Simulation summary

compound	space group	case	measured	functional	remark	result
Zn3Ga2Se6	R3	+2% uniaxial strain along [0001], other dimensions held	-	LDA	-	computed minimum direct energy gap 1.061 eV
TaVIr6Al4	I4/mmm	-	-	SOGGA	-	D(E) averaged from about 0.4 eV below to about 0.4 eV above E$_{F}$ 0.372 states/eV per atom; shear modulus (VRH average) 148.1 GPa; Hill Young's modulus E$_{H}$ 376.1 GPa; ν$_{H}$ 0.270; longitudinal acoustic velocity (polycrystalline average) 5.581 km s⁻¹; polycrystalline shear wave velocity 3.133 km s⁻¹
Al$_{5}$BN$_{6}$	P31m, #157	-	-	HSE06	-	computed minimum direct energy gap 5.998 eV
TiPt$_{2}$S$_{6}$	C2/m, #12	-	-	r²SCAN+D3(BJ)	-	ΔH$_{f}$ -0.83 eV atom⁻¹
Ba2Sb2O2Te3	C2/m	-	-	PBEsol	doubtful	average electron effective mass 0.23 m₀
RbLiS	P$\bar{6}$m2, #187	-	RbLiS (P4/nmm): volume = 23.67 Å³/atom (diffraction)	AM05	-	mean atomic volume 25.2 A^3/atom
Cd$_{4}$Hg$_{2}$S$_{3}$TeSe$_{2}$	Cm, #8	(001) biaxial strain, ε = -3.6%	-	PBEsol	-	strain energy per atom 18.91 meV per atom; mean in-plane normal stress in the tension-positive convention -3.082 GPa
PtAu$_{3}$	C2/m, #12	(001) biaxial strain, ε = +2.4%	-	PBEsol	without LO-TO splitting	highest Γ-point phonon frequency 161 cm⁻¹
BeZn$_{3}$Te$_{4}$	R3m, #160	strained +6.75% in shear between [1$\bar{1}$00] and [0001]	-	PET-OMAD-S (machine-learned potential)	-	strain energy per atom 8.884 meV per atom; τ 1.604 GPa
Cu$_{4}$SnSiS$_{6}$	Cm, #8	-	-	PBEsol+D3	-	ΔH$_{f}$ -0.49 eV atom⁻¹
OsOBr$_{2}$	Immm, #71	at the lattice parameters of OsOCl$_{2}$	-	r²SCAN+D3(BJ)	-	computed band gap E$_{g}$ 0.00 eV
SrTiPd$_{2}$Al	I$\bar{4}$m2, #119	-	-	rVV10	-	ΔH$_{f}$ -0.55 eV atom⁻¹
Al$_{2}$S$_{2}$ClBr	Cm, #8	ε$_{biax}$ = +2.4% in the (010) plane, all other strains zero	-	HSE06+D3	without LO-TO splitting	highest Γ-point phonon frequency 575 cm⁻¹
BaSrPtO3	C2/m	-	-	r²SCAN+rVV10	-	average electron effective mass 0.42 m₀
Mn$_{3}$Pt	Pm$\bar{3}$m, #221	-	-	optB88-vdW	-	magnetic moment per atom 0.38 μB/atom
Pd$_{2}$CuSn$_{4}$	R$\bar{3}$m, #166	-	-	PBEsol	without LO-TO splitting	highest Γ-point phonon frequency 223 cm⁻¹
TiZrW$_{2}$Si$_{2}$	I4mm, #107	-	-	MACE-MPA-0 (machine-learned potential)	-	mean atomic volume 16.6 A^3/atom
Nb4AlC2As	P-6m2	-	-	r2SCAN	-	mean atomic volume 14.5 A^3/atom
copper(II) oxide	P4$_{2}$/mmc, #131	-0.8% strain applied along the [100] axis	-	PBEsol	-	lowest zone-center optical phonon frequency (negative if imaginary) 174.7 cm⁻¹
Pt4S3Se5	P3m1	+3% biaxial strain in the (0001) plane	-	r²SCAN+D3(BJ)	-	lowest zone-center optical phonon frequency (negative if imaginary) 27.63 cm⁻¹
AuGaS$_{2}$	I$\bar{4}$2m, #121	-	-	r²SCAN+D3(BJ)	-	ΔH$_{f}$ -0.49 eV atom⁻¹
YScB$_{4}$	P6/mmm, #191	-	-	LDA	-	ΔH$_{f}$ -0.77 eV atom⁻¹
Lu$_{2}$Sc$_{2}$S$_{4}$BrCl$_{3}$	Fmm2, #42	-	-	r²SCAN+D3(BJ)	-	average electron effective mass 1.61 m₀
Rh4Sn3Pb5	P-43m	-	-	LAK	doubtful	energy relative to the composition-weighted average of RhSn$_{2}$ and RhPb$_{2}$ in their Fm$\bar{3}$m forms 32.41 meV per atom